With r2SCAN, we obtain for TaTl<sub>2</sub>Cl<sub>2</sub>Br<sub>4</sub> (C2/m, No. 12) a mean Ta-site bond distance (CN = 6) of 2.507 Å. With HSE06, we obtain for Ag2ClI (P3m1) a calculated minimum direct band gap of 1.658 eV. Calculations on MgCd2HgSe4 (P3m1) with TM yield a volume of 28 A^3/atom. With PBEsol, we obtain for SbInF<sub>6</sub> (R-3, No. 148) (-0.75% biaxial strain in the (0001) plane) a calculated VBM–CBM gap of 2.9 eV. With HSEsol, we obtain for MnP-type NiSi (Pnma) (+5.4% shear strain between [001] and [100]) a calculated VBM–CBM gap of 0.0 eV. When unstrained NiSi (Pnma) is measured, the band gap is 0 eV (a metal, no gap). With SevenNet-l3i5 (machine-learned potential), we obtain for Pd<sub>2</sub>Ni<sub>2</sub>Fe<sub>7</sub>Mn<sub>3</sub> (P4mm, No. 99) a bulk elastic modulus of 180 GPa. With AM05, we obtain for Hg<sub>3</sub>BeSe<sub>2</sub>Te<sub>2</sub> (Pmm2, No. 25) a volume of 29 A^3/atom. With HSEsol, we obtain for PbSe<sub>3</sub> (P2<sub>1</sub>/m, No. 11) a calculated VBM–CBM gap of 0.5 eV. Calculations on CdO (P3221) (on the lattice of HgO) with HSE06 (remark: doubtful: a control may not isolate what it is meant to, or may not be quite as described) yield a calculated VBM–CBM gap of 0.3 eV. Measurements on unstrained CdO (Fm-3m) find an optical gap of 2.5 eV (direct). With MS2, we obtain for Zn<sub>2</sub>PdMg<sub>4</sub> (R-3m, No. 166) an electronic density of states near the Fermi level (within about 0.2 eV) of 0.305 states/eV per atom. Calculations on NiVBaP<sub>2</sub> (I-4m2, No. 119) with PBEsol yield a volume of 19 A^3/atom. Calculations on Ti<sub>2</sub>Te (C2/m, No. 12) with PET-OMat-S (machine-learned potential) yield a volume of 21 A^3/atom. Calculations on MnMgO<sub>2</sub> (P2<sub>1</sub>/m, No. 11) (+1.5% shear strain between [100] and [010]) with r2SCAN yield a calculated minimum direct band gap of 2.405 eV. Calculations on Hf2NbSe3Te3 (P3m1) (-2% biaxial strain in the (0001) plane) with LAK yield an electronic density of states near the Fermi level (within about 0.2 eV) of 0.404 states/eV per atom. With r2SCAN, we obtain for Ta15Ru (Pm-3m) (at 10 GPa) an electronic density of states near the Fermi level (within about 0.4 eV) of 1.072 states/eV per atom. Calculations on B1 indium phosphide (+2.4% uniaxial strain along [110]) with r2SCAN (remark: doubtful) yield a strain energy of 4.365 meV atom⁻¹. Calculations on Sr2PtAuIn12 (I4/mmm) with r2SCAN+SOC yield a formation energy from the elements of -0.4 eV atom⁻¹. With HISS, we obtain for MgCd4S4Te (R3m) (+1.2% uniaxial strain along [0001]) a calculated VBM–CBM gap of 1.1 eV. Calculations on PbCdSe2 (Pmc21) with r2SCAN yield a volume of 33 A^3/atom. With LDA, we obtain for CaSnS2 (P4/mmm) (remark: doubtful: it includes the strain energy of another functional's geometry) a formation energy from the elements of -1.4 eV atom⁻¹. With RPA@r2SCAN, we obtain for chromium diarsenide (C2/m, No. 12) a formation energy from the elements of -0.2 eV atom⁻¹. Calculations on AlInS<sub>3</sub> (R3c, No. 161) (-1% biaxial strain in the (0001) plane) with WC yield a calculated minimum direct band gap of 1.752 eV. With SevenNet-l3i5 (machine-learned potential), we obtain for Fe2Zn3Ge (P63/mmc) a second-order elastic constant C<sub>44</sub> of 10.76 GPa, a Poisson's ratio (Hill) of 0.428, a longitudinal sound velocity v<sub>l</sub> (polycrystalline) of 4.784 km/s, a polycrystalline transverse sound velocity of 1.699 km/s and a Debye temperature derived from elastic moduli of 238.6 K. With HSE06, we obtain for GeSb<sub>4</sub>S<sub>7</sub> (P-3m1, No. 164) (+1.5% biaxial strain in the (0001) plane, other dimensions held) a calculated VBM–CBM gap of 0.8 eV. Calculations on YLaGeN<sub>2</sub>O<sub>2</sub> (P3m1, No. 156) with MS-PBEl yield a volume of 17 A^3/atom. Calculations on GaNb6Sn (Pm-3) with SCAN yield a formation energy from the elements of -0.2 eV atom⁻¹. With r2SCAN, we obtain for Ga<sub>3</sub>AlAu<sub>4</sub>Zr<sub>4</sub> (P-43m, No. 215) (+3% uniaxial strain along [001]) a strong-absorption onset (α = 10 μm⁻¹) of 1.365 eV, a R at 589 nm of 52.87 %, a n at 589 nm of 5.157, a k at 589 nm of 2.420 and a k at 193 nm of 2.072. With PBEsol, we obtain for TiZrGe<sub>2</sub>Se<sub>2</sub> (P4mm, No. 99) (on the lattice of ZrTiSi2Se2) a bulk elastic modulus of 142 GPa. Calculations on CuCo<sub>2</sub>Sr<sub>2</sub>O<sub>5</sub> (Amm2, No. 38) with r2SCAN yield a formation energy from the elements of -1.8 eV atom⁻¹. With MACE-MPA-0 (machine-learned potential), we obtain for Au<sub>3</sub>Cu<sub>3</sub>Ni<sub>2</sub> (P2/m, No. 10) a frequency of the lowest Γ-point optical mode (negative values denote imaginary frequencies) of 18.90 cm-1. With HSE06, we obtain for BiVSe4 (Pnna) a largest atomic spin magnetic moment of 1.759 μB. With PBEsol+DMFT, we obtain for NiCo<sub>3</sub>Pt (R3m, No. 160) (+1.5% uniaxial strain along [010]) a calculated VBM–CBM gap of 0.0 eV.